We ran PBEsol on AuAg (P4/mmm) and found that its density of electronic states g(E) within roughly 0.2 eV on either side of the Fermi level is 0.278 states/eV per atom, its average band velocity magnitude at EF is 12.28 10⁵ m/s, its G_VRH is 35.12 GPa, its VRH-averaged elastic modulus E is 97.62 GPa, its Poisson's ratio (Voigt–Reuss–Hill average) is 0.390 and its polycrystalline longitudinal elastic wave velocity vl is 3.584 km/s.
We ran r2SCAN+D3(BJ) on trigonal Nb2Mo2S5Se3 (#156) (remark: doubtful) and found that its density of electronic states g(E) within roughly 0.4 eV on either side of the Fermi level is 0.356 states/eV per atom.
We ran r2SCAN on tetragonal MgTiS3 (#99) (remark: doubtful) and found that its reciprocal of the direction-averaged inverse hole effective mass is 0.850 m_0.
We ran RPBE on cubic ordered AlP0.5As0.5 (#216) and found that its reciprocal of the direction-averaged inverse hole effective mass is 0.281 m_0 and its energy difference ΔE with respect to the R3m ordered configuration is -0.001 meV/atom.
We ran MACE-MPA-0 (machine-learned potential) on trigonal Ag2PbHfO4 (#164) and found that its volume per atom is 16.2 Å³/atom.
We ran PBEsol on rhombohedral ordered Sc0.5In0.5N (#166) (-0.75% uniaxial deformation along [0001]) and found that its εs is 42.0.
When FeCoPdNi (Pmmm) (+3% uniaxial strain along [010], other dimensions held) is calculated with SevenNet-l3i5 (machine-learned potential), the energy difference ΔE with respect to the unstrained lattice is 6.294 meV/atom and the uniaxial stress σ (positive in tension) is 5.279 GPa.
We ran MACE-MPA-0 (machine-learned potential) on PbFe2TiO6 (R3) and found that its G_VRH is 47.15 GPa, its VRH-averaged elastic modulus E is 128.4 GPa, its C11 is 252.9 GPa, its C12 is 139.4 GPa, its C13 is 99.43 GPa and its C33 is 225.6 GPa.
We ran rev-vdW-DF2 on trigonal VMoSe2Te2 (#156) and found that its magnetization M is 0.13 μ_B/atom.
When trigonal GaAl2N3 (#156) ((10-10)-plane biaxial strain: +0.75%) is calculated with GLLB-SC, the calculated bandgap energy is 4.63 eV. In experiments on GaAl2N3 (alloy, P63mc), the band gap is 4.87 eV (film, optical transmittance and reflectance).
When PtNiGe2 (Pmc21) (-2.4% biaxial strain in the (001) plane, other dimensions held) is calculated with LAK, the density of electronic states g(E) within roughly 0.2 eV on either side of the Fermi level is 0.243 states/eV per atom.
We ran PBE+D4 on trigonal ordered Cd0.5Zn0.5O (#156) and found that its volume per atom is 14.3 Å³/atom.